Calculated properties

Sc₆PtP₂Se₃ (P1̄)
functional: r²SCAN
lattice constant a: 3.789 Å
lattice constant b: 7.738 Å
lattice constant c: 8.614 Å

B-Ta2O5 (C2/c), Sb substituting for Ta, 1 in 8
functional: HSE06
lattice constant a: 12.83 Å
lattice constant b: 4.862 Å
lattice constant c: 5.520 Å
mean distance from the doped site to its 6 nearest neighbours: 1.981 Å
change in volume per atom: -0.459 %

indium aluminum arsenide InAl₃As₄ (Pmm2), silicon replacing aluminum (site 2 of 2), substituted fraction x = 1/12
functional: r²SCAN
lattice constant a: 4.105 Å
lattice constant b: 8.158 Å
lattice constant c: 5.757 Å
mean distance from the doped site to its 4 nearest neighbours: 2.426 Å
change in volume per atom: -0.139 %

indium aluminum arsenide In₄AlAs₅ (I4̄), mercury replacing indium, substituted fraction x = 1/16
functional: r²SCAN
lattice constant a: 9.506 Å
lattice constant c: 6.013 Å
mean distance from the doped site to its 4 nearest neighbours: 2.638 Å
change in volume per atom: -0.085 %

molybdenum telluride MoTe₂ (P6̄m2), arsenic replacing tellurium (site 2 of 3), 16.7% As doping
functional: r²SCAN+rVV10
lattice constant a: 3.538 Å
lattice constant c: 20.77 Å
mean distance from the doped site to its 3 nearest neighbours: 2.497 Å
change in volume per atom: -5.765 %

barium silver gallium germanide BaAg₂GaGe (P4/nmm)
functional: r²SCAN
lattice constant a: 4.602 Å
lattice constant c: 10.94 Å
density: 7.099 g/cm³
mean distance to the nearest neighbour: 2.848 Å
shortest distance between two atoms: 2.681 Å

yttrium scandium selenide YScSe₂ (P4/mmm), chlorine replacing selenium (next to 2 Sc and 4 Y), substituted fraction x = 1/16
functional: r²SCAN
lattice constant a: 3.976 Å
lattice constant c: 5.646 Å
mean distance from the doped site to its 6 nearest neighbours: 2.954 Å
change in volume per atom: -0.133 %

gallium aluminum arsenide Ga₄AlAs₅ (I4̄), beryllium replacing aluminum, substituted fraction x = 1/4
functional: r²SCAN
lattice constant a: 8.921 Å
lattice constant c: 5.637 Å
mean distance from the doped site to its 4 nearest neighbours: 2.286 Å
change in volume per atom: -1.438 %

La₅NS₄ (R3̄m)
functional: r²SCAN
lattice constant a: 4.031 Å
lattice constant c: 51.12 Å
density: 5.794 g/cm³
mean distance to the nearest neighbour: 2.854 Å
shortest distance between two atoms: 2.703 Å

intermetallic PrSn₂ (Cmmm)
functional: PBEsol
lattice constant a: 4.525 Å
lattice constant b: 14.79 Å
lattice constant c: 4.645 Å
density: 8.080 g/cm³
mean distance to the nearest neighbour: 3.177 Å
shortest distance between two atoms: 3.169 Å

HfGe₂Si₃N₈ (R3̄m)
functional: r²SCAN
lattice constant a: 5.727 Å
lattice constant c: 14.31 Å

intermetallic MgPd₂Ag (P4/mmm), lithium replacing palladium, substituted fraction x = 1/16
functional: r²SCAN
lattice constant a: 4.138 Å
lattice constant c: 3.688 Å
mean distance from the doped site to its 12 nearest neighbours: 2.826 Å
change in volume per atom: -0.105 %

Rb2AgRhCl6 (Fm-3m)
functional: r²SCAN
lattice constant a: 10.04 Å
density: 3.902 g/cm³
mean distance to the nearest neighbour: 2.634 Å
shortest distance between two atoms: 2.368 Å

intermetallic Ti₄VGa₅ (P4/mmm)
functional: r²SCAN
lattice constant a: 2.757 Å
lattice constant c: 19.81 Å
density: 6.519 g/cm³
mean distance to the nearest neighbour: 2.744 Å
shortest distance between two atoms: 2.714 Å

sodium beryllium arsenide NaBe₄As₃ (R3̄m)
functional: r²SCAN
lattice constant a: 3.779 Å
lattice constant c: 31.09 Å

lithium tin bismuth selenide LiSn₂BiSe₄ (P2/m)
functional: r²SCAN
lattice constant a: 7.190 Å
lattice constant b: 4.206 Å
lattice constant c: 7.202 Å

FeCo2Ni2 (P-1)
functional: PBEsol
lattice constant a: 2.455 Å
lattice constant b: 4.248 Å
lattice constant c: 5.525 Å
density: 9.181 g/cm³
mean distance to the nearest neighbour: 2.448 Å
mean distance from Ni to its 12 nearest neighbours: 2.461 Å

intermetallic V₂Pt₉Au (P4/mmm), cobalt replacing platinum (site 4 of 4), substituted fraction x = 1/18
functional: r²SCAN
remark: doubtful
lattice constant a: 3.901 Å
lattice constant c: 11.81 Å
mean distance from the doped site to its 12 nearest neighbours: 2.743 Å
change in volume per atom: -0.816 %

Zr3Co2PtAl3 (P-62m), Ru substituting for Co, 1 in 6
functional: r²SCAN
lattice constant a: 7.017 Å
lattice constant c: 3.487 Å
mean distance from the doped site to its 9 nearest neighbours: 2.734 Å
change in volume per atom: 0.960 %

cesium neptunium copper sulfide CsNpCuS₃ (Cmcm), nickel replacing copper, substituted fraction x = 1/6
functional: PBEsol
remark: doubtful
lattice constant a: 3.906 Å
lattice constant b: 15.11 Å
lattice constant c: 10.05 Å
mean distance from the doped site to its 4 nearest neighbours: 2.245 Å
change in volume per atom: -0.605 %

Zn7S3Se4 (R3m), Cl substituting for Se (site 2 of 4), 1 in 12
functional: r²SCAN
lattice constant a: 3.936 Å
lattice constant c: 67.49 Å
mean distance from the doped site to its 4 nearest neighbours: 2.560 Å
change in volume per atom: 1.012 %

orthorhombic LaInO3 (Pnma)
functional: HSE06
lattice constant a: 5.941 Å
lattice constant b: 8.242 Å
lattice constant c: 5.716 Å
measured: a = 5.941, b = 8.219, c = 5.725 Å (orthorhombic perovskite, single crystal, Pnma setting, on the paper's own axes)

Sn₂Si₅C₆Ge (Cm), gallium replacing silicon (site 2 of 5), 20% Ga doping
functional: r²SCAN
lattice constant a: 11.19 Å
lattice constant b: 3.232 Å
lattice constant c: 10.18 Å
mean distance from the doped site to its 3 nearest neighbours: 2.006 Å
change in volume per atom: 2.143 %

Na2AcYSe4 (P2/m), Pb substituting for Na (site 1 of 2), 1 in 8
functional: r²SCAN
lattice constant a: 7.443 Å
lattice constant b: 4.303 Å
lattice constant c: 7.494 Å
mean distance from the doped site to its 6 nearest neighbours: 3.031 Å
change in volume per atom: 0.510 %